Calculated properties

With PBEsol, we obtain for CoPt₃ in R3̄m, No. 166 a cell volume per atom of 14.1 Å³/atom. In experiments on CoPt3 (Pm-3m), the volume is 14.06 Å³/atom (diffraction).

With rev-vdW-DF2, we obtain for V5Pd in Cmmm a cell volume per atom of 13.4 Å³/atom.

With PBEsol, we obtain for CdMgS₂SeSn in Cm, No. 8 a cell volume per atom of 21.3 Å³/atom.

Calculations on Y3ZnAl2 in P4/mmm with AM05 yield a cell volume per atom of 22.4 Å³/atom.

With MACE-MPA-0 (machine-learned potential), we obtain for ordered NbRhSb₀.₂₅P₀.₇₅ in P4̄3m, No. 215 a cell volume per atom of 17.8 Å³/atom.

With HSE06, we obtain for In2S3 in R-3c a cell volume per atom of 22.1 Å³/atom. In the lab, it shows a volume of 21.83 Å³/atom (diffraction).

With PET-OMAD-S (machine-learned potential), we obtain for ZrTaVSi6 in P2 a cell volume per atom of 14.3 Å³/atom.

Calculations on Fe₅Ni₃ in R32, No. 155 with r2SCAN yield a cell volume per atom of 11.6 Å³/atom.

With GFN1-xTB (tight binding), we obtain for Ge₄SiSn₇ in P3m1, No. 156 ((0001) plane strained biaxially by +1.6%) a cell volume per atom of 29.8 Å³/atom.

Calculations on CuIn₃La in I4mm, No. 107 with WC yield a cell volume per atom of 23.5 Å³/atom.

Calculations on α-cristobalite GeO₂ with PBEsol yield a cell volume per atom of 14.9 Å³/atom. As measured, GeO2 (P42/mnm) has a volume of 9.26 Å³/atom (diffraction).

Calculations on InOScY₂ in P4/mmm, No. 123 with SevenNet-l3i5 (machine-learned potential) yield a cell volume per atom of 20.8 Å³/atom.